DFT results

brownmillerite-type Ca2Al2O5, under an applied pressure of 2 GPa / PBEsol / electron effective mass: 0.45 m_0
TaNiB (Cmcm), under an applied pressure of 8 GPa / PBEsol+DMFT / maximum long-time d-shell magnetic moment in the paramagnetic phase: 0.049 μ_B / largest instantaneous d-shell magnetic moment: 1.040 μ_B / mass enhancement factor: 1.181
KGaPbS4 (I-4), lattice fixed to that of KGaSnS4 / r²SCAN (remark: doubtful) / electron effective mass: 0.78 m_0
VMo3 (Fm-3m), under an applied pressure of 5 GPa / SG4 / average DOS within approximately ±0.2 eV of the Fermi level: 0.521 states/eV per atom / ⟨vF⟩: 6.557 10⁵ m/s
BaSiP2O8 (C2/m), biaxial ε∥ = -2.4%, (001) plane / r²SCAN / average in-plane stress (σxx + σyy)/2 (tensile > 0): -7.252 GPa
WC-type VC / PBEsol / elastic stiffness constant C12: 173.1 GPa / elastic stiffness constant C13: 158.3 GPa / elastic stiffness constant C33: 707.4 GPa / elastic stiffness constant C44: 119.4 GPa / largest on-site spin moment: 0.419 μ_B / νH: 0.278 [measured: VC (Fm-3m): Poisson's ratio = 0.22 (298 K)]
Fe5Co3NiPd (Cm) / PBEsol / cell parameter a: 11.79 Å / lattice parameter b: 4.041 Å / cell parameter along the c axis: 4.965 Å / density ρ: 8.995 g/cm³ / mean nearest-neighbour (NN) spacing: 2.390 Å / interaxial angle β in the conventional cell: 104.2 °
In5GaAs2Sb4 (Pm), -0.5% [010] uniaxial strain / HSE06 / computed band gap: 0.00 eV
RuAg2Cu3 (P3m1), biaxial ε∥ = +2.4%, (0001) plane / MACE-MPA-0 (machine-learned potential) / strain-induced change in total energy: 12.41 meV/atom / average in-plane stress (σxx + σyy)/2 (tensile > 0): 5.349 GPa
TiPt8 (I4/mmm), -2% [110] uniaxial strain / PBEsol / atomic volume: 14.8 Å³/atom [measured: unstrained TiPt8 (I4/mmm): volume = 14.96 Å³/atom (diffraction)]
CeAuGe (P63mc) / PBEsol / net spin moment: 0.33 Bohr magnetons per atom
stannite CuMn2InSe4, -0.5% [110] uniaxial strain / r²SCAN / largest on-site spin moment: 4.352 μ_B / strain-induced change in total energy: 0.103 meV/atom / uniaxial stress σ (positive in tension): -0.263 GPa